Computed values

When Hg3SSe2 (P3m1) is calculated with DFT-LDA, the volume is 27.0 Å³/atom.

Measurements on unstrained BP (F-43m) find a volume of 11.77 Å³/atom (diffraction). When wurtzite boron phosphide (P6_3mc, hexagonal) (+0.5% biaxial strain parallel to (10-10)) is calculated with r2SCAN meta-GGA, the volume is 11.7 Å³/atom.

When AlNiCoMn (F-43m, cubic) is calculated with r2SCAN+rVV10, the volume is 11.7 Å³/atom.

We ran SevenNet-l3i5 (machine-learned potential) on SnOsZr (P-62m, hexagonal) and found that its volume is 19.6 Å³/atom.

When CdPt2La2 (C2/m, monoclinic) is calculated with PET-MAD-S 1.6 (machine-learned potential), the volume is 24.1 Å³/atom.

When CaZnSSe (Pmm2) is calculated with r2SCAN meta-GGA, the volume is 26.6 Å³/atom.

When W4Ta5 (P-3m1, trigonal) is calculated with r2SCAN meta-GGA, the volume is 16.9 Å³/atom.

We ran r2SCAN meta-GGA on ScV2Ga4 (I4/mmm) and found that its volume is 15.3 Å³/atom.

When stannite copper manganese tin sulfide (+1% biaxial strain parallel to (110)) is calculated with DFT (PBEsol), the volume is 19.8 Å³/atom.

When In4NAs3 (Amm2, orthorhombic) (-2.25% biaxial strain parallel to (001)) is calculated with MACE-MPA-0 (machine-learned potential), the volume is 25.1 Å³/atom.

When unstrained KNbO3 (Amm2) is measured, the volume is 12.94 Å³/atom (diffraction). We ran DFT (PBEsol) on orthorhombic potassium niobate (-2.4% biaxial strain parallel to (001)) and found that its volume is 12.5 Å³/atom.

When ordered HgSe0.6Te0.4 (Imm2, orthorhombic) is calculated with SevenNet-0+D3(BJ) (machine-learned potential), the volume is 31.8 Å³/atom.

We ran vdW-DF2 on Zr3PdPt2Zn3In3 (Imm2) (at 5 GPa) and found that its volume is 19.0 Å³/atom.

Measurements on Al2O3 (C2/m) find a volume of 9.37 Å³/atom (diffraction). We ran rigid-ion Morse (force field) on theta-alumina and found that its volume is 8.9 Å³/atom.

When ScCsSSe (R3m, rhombohedral) is calculated with BLYP, the volume is 29.7 Å³/atom.

When AgVSi2 (P4/mmm, tetragonal) is calculated with AM05, the volume is 14.2 Å³/atom.

We ran DFT (PBEsol) on Au2Al2SSe3 (C2) and found that its volume is 22.4 Å³/atom.

When Zn3S2Te (I-4m2, tetragonal) (+1.2% biaxial strain parallel to (001)) is calculated with r2SCAN meta-GGA, the volume is 22.5 Å³/atom.

We ran AM05 on ZrTiAs2 (P-3m1) and found that its volume is 18.4 Å³/atom.

We ran HSE06 hybrid DFT on YSc2InN (P4/mmm) (-0.75% uniaxial strain along [110]) and found that its volume is 19.1 Å³/atom.

We ran DFT (PBEsol) on K2TlVSe4 (I-42m) and found that its volume is 29.2 Å³/atom.

When Ba2N2H (C2/c, monoclinic) is calculated with HISS, the volume is 20.7 Å³/atom.

When Al3PdSr (Fmm2, orthorhombic) is calculated with HSE06 hybrid DFT, the volume is 20.9 Å³/atom.

We ran DFT (PBEsol) on Ni3O4 (Cmmm, orthorhombic) (remark: not the ground state; doubtful) and found that its volume is 9.3 Å³/atom.